{"compound": "NaPO2", "space_group": "Imm2", "method": "GGA-PBEsol", "maximum phonon frequency at Γ (simulation cell) [cm-1]": 1091}
{"compound": "HfSe2", "space_group": "P21/c", "system": "(001) surface, 6.6 Å film", "lab value": "bulk HfSe2 (1T): band gap = 1.1 eV (indirect)", "method": "HSE06@PBE", "theoretical E_gap [eV]": 2.3}
{"compound": "MgZn4S3O2", "space_group": "Imm2", "method": "optB88-vdW", "remark": "doubtful: it includes the strain energy of another functional's geometry", "ΔH_f [eV/atom]": -1.4}
{"compound": "PdTeSe", "space_group": "P3m1", "system": "neutral vacant Pd site, 27-atom supercell", "method": "GGA-PBE", "D(E) averaged from about 0.4 eV below to about 0.4 eV above E_F [states/eV per atom]": 0.461}
{"compound": "GaAlBi2", "space_group": "P3m1", "system": "(11-20) slab, 8.9-Å-thick slab", "method": "GGA-PBEsol", "ionisation energy [eV]": 4.5}
{"compound": "fcc palladium", "system": "(111) slab, 11.2-Å-thick slab", "lab value": "work function = 5.68 eV (single crystal, (111) face, photoelectron threshold yield in ultrahigh vacuum)", "method": "r²SCAN", "work function φ [eV]": 5.2}
{"compound": "Al2GaP3", "space_group": "P3m1", "method": "MS2", "theoretical largest eigenvalue gap in the neighborhood of the Fermi level [eV]": 1.958, "theoretical HOMO-LUMO gap [eV]": 1.958}
{"compound": "Cd3Br4Cl2", "space_group": "P-1", "system": "sheet, 1 layer", "method": "r²SCAN+D3(BJ)", "energy of cleavage [J/m²]": 0.2}